First-principles data

trigonal ordered Ge0.875Si0.125 (No. 156) ((0001) plane strained biaxially by -1%) was studied in DFT (PBE), where its energy relative to the unstrained cell equals 2.302 meV/atom and its mean in-plane stress, positive in tension equals -1.658 GPa.

Within PET-OMAD-S (machine-learned potential), Ga3AlSb4 (Cc) is found to have a formation energy of -0.12 eV/atom.

monoclinic TaAl2SbO8 (No. 8) was studied in DFT (PBEsol), where its volume equals 11.8 Å³/atom.

SnC5Si2 (Cm) was studied in DFT (PBE), where its formation energy equals 0.61 eV/atom.

Within DFT (PBE), HoMnGa3 (P4/mmm) is found to have a formation energy of -0.39 eV/atom.

Within PET-OMat-S (machine-learned potential), cubic Cr (No. 229) is found to have a volume of 11.6 Å³/atom. Experimentally, Cr (Im-3m) has a volume of 11.99 Å³/atom (diffraction).

Within r²SCAN+D3(BJ), Hf2ZrTaSe8 (P2/m) (+0.5% uniaxial strain along [010]) is found to have a longest distance from Ta to its first shell of neighbours of 2.626 Å.

Pt3Cd3In2 (Pmm2) was studied in DFT (PBE), where its formation energy equals -0.17 eV/atom.

orthorhombic PbSiCSn (No. 31) was studied in MACE-MPA-0 (machine-learned potential), where its shear modulus (Hill average) equals 14.83 GPa, its Young's modulus (Hill average) equals 39.00 GPa, its Poisson's ratio (Hill average) equals 0.315, its longitudinal speed of sound in a polycrystal equals 2.772 km/s, its transverse speed of sound in a polycrystal equals 1.441 km/s and its elastic Debye temperature equals 173.3 K.

monoclinic B2Al4PAs5 (No. 8) was studied in WC (remark: doubtful: it includes the strain energy of another functional's geometry), where its formation energy equals -0.17 eV/atom.

hexagonal Ge2Sb2Te5 (P-3m1) (+1% uniaxial strain along [1-100]) was studied in rev-vdW-DF2, where its energy relative to the unstrained cell equals 0.585 meV/atom and its uniaxial stress, positive in tension equals 0.637 GPa.

tetragonal Cu5Ni (No. 123) (uniaxially strained by +1% along [100], zero transverse strain) was studied in PET-OMat-S (machine-learned potential), where its energy relative to the unstrained cell equals 0.866 meV/atom and its uniaxial stress, positive in tension equals 2.337 GPa.

GaAl2N3 (Cmc21) was studied in B3LYP, where its calculated band gap equals 5.09 eV. Measurements on GaAl2N3 (alloy, P63mc) find a band gap of 4.87 eV (film, optical transmittance and reflectance).

In2GaAlO6 (R3) (-0.8% biaxial strain in the (0001) plane) was studied in DFT (PBE), where its calculated band gap equals 1.95 eV.

Within DFT (PBEsol), B3SbN2As2 (P3m1) is found to have a calculated band gap of 0.00 eV.

monoclinic Ni3PtGe2Si2 (No. 6) (+3% strain applied along the [001] axis) was studied in DFT (PBE), where its density of states within about 0.2 eV of the Fermi level equals 0.338 states/eV per atom.

monoclinic ordered Sc0.125In0.875N (No. 12) (-2% strain applied along the [001] axis) was studied in DFT (PBE), where its volume equals 12.7 Å³/atom.

Within DFT (PBEsol), monoclinic BeInN (No. 14) is found to have a lowest optical phonon at the zone centre (negative if imaginary) of 48.89 cm⁻¹.

Within DFT (PBEsol), BaPtSn (P-6m2) is found to have a density of states within about 0.2 eV of the Fermi level of 0.805 states/eV per atom, a Drude plasma energy (mean over directions) of 4.359 eV, a Drude plasma energy (in the basal plane) of 4.656 eV, a Drude plasma energy (along c) of 3.694 eV, a resistivity times mean free path, ρλ (mean over directions) of 14.94 10⁻¹⁶ Ω m² and a resistivity times mean free path, ρλ (in the basal plane) of 16.11 10⁻¹⁶ Ω m².

orthorhombic Si4C3Ge (No. 25) (P = 6 GPa) was studied in DFT (LDA), where its volume equals 12.5 Å³/atom.

Within DFT (PBEsol), tetragonal ordered Zr0.5Hf0.5Se2 (No. 123) is found to have a formation energy of -1.01 eV/atom.

monoclinic ordered Si0.5Ge0.5 (No. 6) (-1.6% strain applied along the [010] axis) was studied in PW91 (remark: doubtful: the gap is so narrow that the bands may be inverted), where its mean electron effective mass equals 0.39 m_e.

Mn3O4 (I41/amd) (-2.25% uniaxial strain along [001]) was studied in MACE-MPA-0 (machine-learned potential) (remark: not the ground state), where its volume equals 11.9 Å³/atom. In experiments on unstrained Mn3O4 (I41/amd), the volume is 11.21 Å³/atom (diffraction).

monoclinic Ge4SSe2Te (No. 6) was studied in rev-vdW-DF2, where its lattice constant a equals 4.460 Å, its lattice constant b equals 3.917 Å, its lattice constant c equals 11.05 Å, its density equals 5.231 g/cm³, its mean distance to the nearest neighbour equals 2.560 Å and its β of the conventional cell equals 90.60 °.

trigonal Sn6S (No. 163) was studied in rev-vdW-DF2, where its volume equals 26.3 Å³/atom.

tetragonal ScKO2 (No. 141) was studied in LDA (VWN), where its mean electron effective mass equals 0.78 m_e.

Ge2C3 (R3m) was studied in SCAN (remark: doubtful: it includes the strain energy of another functional's geometry), where its formation energy equals 0.83 eV/atom.

Within DFT (PBE), rocksalt RbBr ((001) plane strained biaxially by +2%) is found to have a lowest optical phonon at the zone centre (negative if imaginary) of 63.59 cm⁻¹, a mean electronic relative permittivity of 2.421, a long-wavelength refractive index (mean over directions) of 1.556 and a birefringence (extraordinary less ordinary index) of 0.007. In the lab, unstrained RbBr (Fm-3m) shows an electronic permittivity of 2.36 (low temperature) and a refractive index of 1.525 (at 10000 nm).

Within DFT (PBEsol), orthorhombic Ni6Pd3Fe2Mn (No. 25) ((001) plane strained biaxially by +2.4%) is found to have a lattice constant a of 3.696 Å, a lattice constant b of 3.713 Å, a lattice constant c of 10.61 Å, a density of 9.561 g/cm³, a mean distance to the nearest neighbour of 2.542 Å and a shortest distance from Mn to its first shell of neighbours of 2.578 Å.

Within r²SCAN+D3(BJ), tetragonal Ca2SrF6 (No. 139) ((001) in-plane biaxial strain of +2%, no out-of-plane cell relaxation) is found to have a static dielectric constant of 7.9.

Within rigid-ion Morse (force field), orthorhombic Ti3Ca2BaO9 (No. 65) is found to have a volume of 11.9 Å³/atom.

Within DFT (PBE), cubic Ag6Mo (No. 225) (uniaxially strained by -1.5% along [111], zero transverse strain) is found to have a calculated band gap of 0.00 eV.